We ran DD-PBE0 on BSF [P21/m] and found that its calculated energy band gap is 5.47 eV.
We ran r²SCAN on PbGeSi4 [P3m1] and found that its calculated energy band gap is 0.00 eV.
When PtGe [P4/nmm] is calculated with HSE06, the calculated energy band gap is 0.00 eV. Experiment gives PtGe (Pnma) a band gap of 0 eV (a metal, no gap).
We ran HSE06 on LiZrRhSn [F-43m, cubic] (biaxially strained by -1.5% in the (001) plane) and found that its calculated energy band gap is 1.80 eV.